LDA run on NaGaS2 (space group P-3m1) finished: volume = 17.7 Å³/atom
HSE run on tetragonal Zr3ScAu4 (space group #107) finished: volume = 19.8 Å³/atom
r²SCAN run on Ca4Rh2NiPdZn2 (space group Cm) finished: volume = 20.1 Å³/atom
PET-OMat-S (machine-learned potential) run on BeZn3S4 (space group R3m), +0.8% uniaxial strain along [1-100] finished: volume = 18.8 Å³/atom
r²SCAN+SOC run on orthorhombic CuIr3 (space group #65) finished: volume = 13.8 Å³/atom
r²SCAN+rVV10 run on rhombohedral TiFeCo3Au (space group #160) (remark: doubtful) finished: volume = 12.7 Å³/atom
PET-OMat-S (machine-learned potential) run on tetragonal ScSnTe (space group #129), under an applied pressure of 2 GPa finished: volume = 24.5 Å³/atom
PBEsol+SOC run on α-Sn (space group Fd-3m) finished: volume = 35.1 Å³/atom; vs observed: volume 34.19 Å³/atom (diffraction)
r²SCAN run on triclinic CsRbHOCl (space group #1), +0.75% isotropic strain within the (001) plane finished: volume = 27.7 Å³/atom
SevenNet-l3i5 (machine-learned potential) run on HfZnNiAl (space group F-43m) finished: volume = 15.0 Å³/atom
GGA-PBEsol run on LaAg2Si2 (space group Fmmm) finished: volume = 19.1 Å³/atom; vs observed: LaAg2Si2 (I4/mmm): volume 19.63 Å³/atom (diffraction)
BEEF-vdW run on Ta2O5 (space group Pbam) finished: volume = 17.5 Å³/atom; vs observed: Ta2O5 (Pmmm): volume 12.73 Å³/atom (diffraction)